MnFe2Co4Ge (I4/mmm) | r²SCAN | formation energy: -0.24 eV/atom
ordered AlSb0.5P0.5 (No. 122) | strained cells' stresses (r²SCAN+rVV10) | input longitudinal modulus for the AMSET calculation: 128 GPa
F1 Ho1 O1 (No. 166) | r²SCAN | shear modulus μ: 74 GPa | modulus of elasticity: 193 GPa
VSb3O7 (P-1) | GGA-PBEsol | shear modulus μ: 20 GPa | modulus of elasticity: 48 GPa
Ca2 Pd1 Zn2 (001) surface (No. 71) | r²SCAN | work function Φ: 2.19 eV
Ca1 Cd3 Se4 (No. 121) | r²SCAN+rVV10 | net spin moment: 0.00 μ_B/atom
Ba1 Cu2 O2 (No. 141) | HSEsol | atomic volume: 16.0 Å^3/atom; vs observed: volume 16.48 Å³/atom (diffraction)
C2 Rh1 U2 (No. 139) | PBEsol, Reuss's bound at 300 K | bulk modulus in the Reuss approximation at 300 K calculated with the PBEsol functional: 180.1 GPa
Cu1 Sb2 Y1 (No. 129) | r²SCAN+rVV10 | density ρ: 7.30 g/cm³ | energy relative to the most stable decomposition products: -6 meV/atom | cohesive energy: 4.23 eV/atom | electronic density of states at the Fermi level N(E_F): 0.30 per eV per atom
ZnO2 (Pa-3) | G0W0 with spin-orbit coupling | theoretical band gap: 5.11 eV; vs observed: ZnO2 (Pa-3): band gap 4.5 eV (nanostructure, optical measurement)
Bi4Te (P-3m1), (01-15) surface | r²SCAN+rVV10 | work function Φ: 4.12 eV
Cu2 Ni3 Se8 (No. 12) | r²SCAN | formation energy: -0.24 eV/atom
Cs1 Cu3 Er2 Se5 (No. 63) | HSEsol | formation energy: -1.35 eV/atom
Br3 Nd1 Sc1 (No. 12) | DD-r²SCANH (remark: 4f levels left out) | E_g^dir − E_g (DD-r2SCANH): 0.17 eV
CoC6N6H3 (10-11) surface (No. 162), no spin | r²SCAN+rVV10 (remark: perhaps lowered by a distortion) | surface formation energy: 0.41 J m⁻²
Ir2 Rh7 (0001) surface (No. 164) | r²SCAN+rVV10 | work function Φ: 5.24 eV
O3 Ra1 Si1 (No. 221) | r²SCAN (remark: or more) | smallest splitting between the lowest and next conduction bands near the conduction band minimum: 5.00 eV | energy of the next band above the CBM at the same k-point, relative to the CBM: 5.00 eV
CdZnSeS (R3m) | HSE06+D3 | theoretical E_g^dir: 1.71 eV | theoretical band gap with SOC: 1.57 eV | density ρ: 5.16 g/cm³ | energy relative to the most stable decomposition products: 79 meV/atom; vs observed: Cd0.5Zn0.5S0.5Se0.5 (wurtzite, P63mc): band gap 2.45 eV (film, 300 K, optical transmission), band gap 2.43 eV (film, 300 K, optical transmission)
Mo1 O3 Y1 (No. 62) | r²SCAN+U | density ρ: 6.25 g/cm³ | energy relative to the most stable decomposition products: -22 meV/atom
Be2 Te3 Zn1 (No. 9) | HSEsol | atomic volume: 23.7 Å^3/atom
Hf2 N4 Na1 Zr1 (No. 160) | r²SCAN | shear modulus μ: 107 GPa | modulus of elasticity: 263 GPa
Cd2 O1 S1 (No. 122) | r²SCAN | K_0: 81 GPa
Ba5 I4 In1 (No. 87) | r²SCAN, from the Fermi surface | ⟨ω_p⟩: 1.79 eV
O7 Sr1 V2 Zn1 (No. 14) | r²SCAN+U | shear modulus μ: 25 GPa | modulus of elasticity: 65 GPa
Li2ZrWO6 (R3) | Boltzmann equation in the hybrid HSE06 | κ_C/(κ_P + κ_C) at 300 K (phonon BTE, HSE06): 12.38 % | lattice thermal conductivity anisotropy ratio κ_max/κ_min at 300 K (BTE, HSE06): 1.27 | smallest eigenvalue of κ_lat (HSE06, phonon BTE, T = 300 K): 3.54 W/m·K | HSE06 mean relative line width of the phonon modes at 300 K from the Peierls-Boltzmann equation: 3.48 % | direction-averaged lattice thermal conductivity κ_lat at 300 K from the HSE06 phonon BTE: 3.86 W/m·K | HSE06 mean lattice thermal conductivity κ_lat at 300 K including boundary scattering in 20 nm grains: 2.3 W/m·K
Ni3 Se8 (No. 148) | r²SCAN | K_0: 62 GPa
Mg1 O6 Si1 Te1 (No. 163) | r²SCAN | maximum directional lattice thermal conductivity at 300 K from the Boltzmann transport equation with r2SCAN: 20.04 W/m·K | relative increase in r²SCAN κ_lat at T = 300 K on removing phonon-isotope scattering: 2.69 %
S1 Sb2 Se2 (No. 166), start: r²SCAN | GW (G0W0 from r²SCAN) | theoretical band gap: 0.58 eV; vs observed: S1 Sb2 Se2 (alloy, Pnma): band gap 1.25 eV (nanostructure, optical absorption)
SiTeS (Ima2) | HSE06+D3 | net spin moment: 0.00 μ_B/atom
Ni2AuTeO6 (P1) | r²SCAN+U | formation energy: -0.90 eV/atom
LaFeTeO6 (P-31c), temperature: 300 | Boltzmann equation in PET-OMat, on a structure that the potential relaxed and DFT didn't (remark: without scattering by spins) | mean phonon thermal conductivity κ_ph at 300 K from the Peierls-Boltzmann equation with a learned interatomic potential: 5.76 W/m·K | phonon thermal conductivity in the direction of highest conductivity at 300 K from Boltzmann transport calculations with an ML potential: 6.06 W/m·K | Boltzmann-transport lattice thermal conductivity κ_l along the poorest-conducting direction at 300 K from a machine-learned force field: 5.16 W/m·K | κ_L,max/κ_L,min at 300 K (MLIP, BTE): 1.17 | κ_L,avg (300 K, isotopically pure, BTE, MLIP): 5.79 W/m·K | a-axis lattice thermal conductivity at 300 K (BTE, machine-learned potential): 6.06 W/m·K
TiSn4O10 (P42/mnm) | HSE06 | theoretical band gap: 3.73 eV